In experiments on HgS (F-43m), the volume is 25.05 Å³/atom (diffraction). wurtzite HgS was studied in TM, where its average volume per atom equals 26 Å^3/atom.
Co₂B₃ (space group P6₃/mmc, no. 194) was studied in GGA-PBEsol, where its formation energy per atom equals -0.2 eV/atom.
Within r²SCAN, Ba2UCrO6 (space group P4/mmm) (P4/mmm order with 67% unlike pairs) (remark: doubtful: it includes the strain energy of another functional's geometry) is found to have an energy relative to the ordered Fm3̄m structure of 68.83 meV atom⁻¹.
AlRu₄Ti₅ (space group P4/mmm, no. 123) was studied in GGA-PBEsol, where its formation energy per atom equals -0.7 eV/atom.